Calculated properties

NiMoTi3 in R3m was studied in DFT-r2SCAN, where its calculated E_gap equals 0.00 eV.

Within DFT-r2SCAN, NbZr2C2 in C2/m is found to have a net magnetic moment μ of 0.00 μB per atom.

Within DFT-r2SCAN, Sc4As3S in Pm-3m is found to have a cell volume per atom of 19.8 Å³ per atom.

Sr2ZnSbP in Cmc21 was studied in r2SCAN+rVV10, where its E_f equals -1.07 eV/atom.

Within Boltzmann equation in r2SCAN+U, Co2P3O10 in P-1 (remark: without scattering by spins) is found to have a lattice thermal conductivity anisotropy κ_max/κ_min at 300 K (r2SCAN+U) of 1.69, a lattice thermal conductivity along the least conductive direction at 300 K (r2SCAN+U) of 0.95 W/(m·K) and an orientation-averaged phonon thermal conductivity at T = 300 K from r²SCAN+U Boltzmann transport calculations of 1.25 W/(m·K).

Within the bands' velocities (r2SCAN, with PBEsol's spin-orbit correction), Th2Ge3Sb in Amm2 (spin-orbit: if heavy) is found to have a ħω_p (r2SCAN, incl. any SOC correction) of 3.63 eV.

3C-IrSrO3 was studied in DFT-r2SCAN, where its bulk modulus K equals 189 GPa. In experiments on it, the bulk modulus is 187.1 GPa.

Within DFT-r2SCAN, the (211) facet of Pd4YAs2 in P4_2/mnm is found to have a work function of 4.52 eV.

Within DFT-HSE06, langasite-type HfGa5La3O14 is found to have a net magnetic moment μ of 0.00 μB per atom.

Within rev-vdW-DF2, BeHg3S4 in I-42m is found to have an E_f of -0.36 eV/atom.

Hg5Nd2 in Ibam was studied in DFT-r2SCAN, where its imaginary part of the interband dielectric function averaged over 800–2500 nm equals 45.5, its ⟨σ_abs⟩/V over the 700–1350 nm band for a small sphere in H₂O equals 4.6 μm² per μm³ and its ⟨σ_abs⟩/V over the 400–700 nm band for a small sphere in H₂O equals 15.4 μm² per μm³.

CrTiTaO6 in P42nm (gap: HSE06, wavelength: 290, period: 80, width: 24, height: 119) was studied in Meep, on r2SCAN+U with the gap of HSE06, where its extinction ratio of the wire grid at 290 nm equals 5.7 dB and its WGP transmittance at 290 nm equals 86 %.

Ta3O2 in Aem2 was studied in r2SCAN+rVV10 (remark: only rough, in a semimetal), where its plasma frequency anisotropy ωp,mid/ωp,max along the principal axes equals 0.86.

zinc-blende GaAs in F-43m was studied in DFT-r2SCAN, where its λ (r2SCAN, 0.1 holes/atom) equals 0.31, its Allen–Dynes log-average phonon frequency (0.1 holes/atom, r2SCAN) equals 16.8 meV, its anisotropic Tc at a doping of 0.1 holes per atom (r2SCAN) equals 0.1 K and its r2SCAN Tc for p-type doping of 0.1 holes per atom equals 0.1 K.

Bi4ZnLa2 in P-4m2 was studied in r2SCAN, for the best-conducting or the mean polarisation (remark: above a zero of ε1 at 1.45 eV that is too damped to count), where its energy of the lowest-lying plasmon mode for the most conducting or the mean polarization equals 13.08 eV.

chalcopyrite SnMgAs2 was studied in AMSET without the carriers' screening of phonons (r2SCAN's bands fitted to HSE06's, with spin-orbit coupling), where its AMSET electron drift mobility at T = 300 K equals 1656 cm²/Vs, its maximum n-type power factor at 300 K (AMSET) equals 6.1 μW/(cm K²), its Seebeck coefficient calculated with AMSET at 300 K and an electron concentration of 10¹⁹ cm⁻³ equals -76 uV/K, its ZT at optimal n-type doping (T = 300 K, assumed κL) equals 0.16, its AMSET-calculated n-type mobility at 300 K along the axis with the second-highest mobility equals 1581 cm²/Vs and its electron POP scattering rate at 300 K (undoped crystal) equals 9.6 per ps.

Ca2Nb2O7 in P21 was studied in r2SCANh, where its net magnetic moment μ equals 0.00 μB per atom.

BaSrZr2O6 in I4mm was studied in r2SCAN+rVV10, where its E_f equals -3.63 eV/atom.

Within derived from HSE06+D3, and from the Bethe-Salpeter equation (on r2SCAN's bands, from G0W0's gap), with any spin-orbit correction, hexagonal SmO3H3 is found to have a first bright exciton energy with spin-orbit correction of 6.01 eV.

CoFeSm in Imma was studied in DFT-r2SCAN, where its shear modulus equals 37 GPa and its elastic modulus (E) equals 100 GPa.

Si2ON2 in Cmc21 (element: N, hole: whole) was studied in r2SCAN, with a whole hole, where its N K-edge energy at the first inflection point (full core hole) equals 402.2 eV, its N K-edge first-peak energy with a full core hole equals 402.9 eV, its absorption cross-section at the first N K-edge peak with a full core hole equals 2.200 Mb and its position of the nitrogen K-edge absorption maximum in the full core-hole (FCH) approximation equals 402.9 eV.

Within r2SCAN+rVV10, HfH2S in R3m is found to have a phononic thermal conductivity κph parallel to the crystallographic a axis at 300 K from the BTE at the r2SCAN level of 35.44 W/(m·K), a b-axis lattice thermal conductivity at 300 K from the Boltzmann transport equation with r2SCAN of 35.44 W/(m·K), a r2SCAN BTE lattice thermal conductivity along c at 300 K of 34.32 W/(m·K), a cutoff MFP giving half of the total lattice thermal conductivity at 300 K by the BTE with the r2SCAN meta-GGA of 120.4 nm, a mean κ_lat at 300 K with no phonon–isotope scattering (r2SCAN phonon BTE) of 36.02 W/(m·K) and a proportion of heat-carrying phonon scattering due to four-phonon interactions in an r2SCAN BTE calculation at 300 K of 3.9 %.

Within r2SCAN+rVV10, the (10-1) facet of Sb3Te2S2 in C2/m is found to have an ionisation energy of 4.54 eV.

The (310) surface of Mn7Fe in Im-3m was studied in DFT-r2SCAN, where its surface energy σ equals 1.82 J m-2.

SnBaSi3O9 in P-6c2 was studied in Boltzmann equation in r2SCAN, where its fractional contribution of intermode tunnelling to κph at T = 300 K from the phonon Boltzmann equation in r2SCAN equals 10.00 %, its ratio of largest to smallest principal lattice thermal conductivity at 300 K from the phonon Boltzmann equation at the r²SCAN level equals 1.56, its r2SCAN BTE phonon thermal conductivity κph in the direction of poorest heat conduction at 300 K equals 2.87 W/(m·K), its mean relative phonon linewidth at 300 K (r2SCAN) equals 1.7 % and its mean κ_lat at T = 300 K obtained by solving the phonon Boltzmann equation with r2SCAN force constants equals 3.41 W/(m·K).

WY6O12 in R-3 was studied in the Bethe-Salpeter equation for an X-ray absorption spectrum (on r2SCAN's bands) (remark: at one of O's 2 sites), where its BSE absorption cross-section at the first O K-edge peak equals 1.90 Mb.

Co5Cu in Amm2 was studied in DFT-r2SCAN, where its calculated E_gap equals 0.00 eV.

AlZnSbTe in R3m was studied in HSE06, with r2SCAN's spin-orbit correction, where its calculated photodiode band gap equals 1.83 eV.

InMnAgTe3 in Cm was studied in DFT-r2SCAN, where its calculated minimum vertical gap between the valence and conduction bands equals 0.91 eV.

Pd20Mn3P6 in Fm-3m was studied in Meep, on r2SCAN, where its extinction ratio of the wire grid at 193 nm equals 17.2 dB and its WGP transmittance at 193 nm equals 26 %.

Within r2SCAN+rVV10, the (100) facet of zinc-blende BiGa is found to have a surface energy σ of 0.63 J m-2.

Within r2SCAN, quasi-harmonic to first order, NiAs-type ScTe is found to have a mean linear thermal expansion coefficient at 300 K from r2SCAN of 12.6 ×10⁻⁶ K⁻¹, a mean linear CTE (300–1000 K, r2SCAN) of 13.3 ×10⁻⁶ K⁻¹, a r2SCAN-calculated mean Grüneisen constant at 300 K of 1.53 and a constant-volume thermal pressure coefficient at 300 K from the r2SCAN functional of 2.40 MPa/K.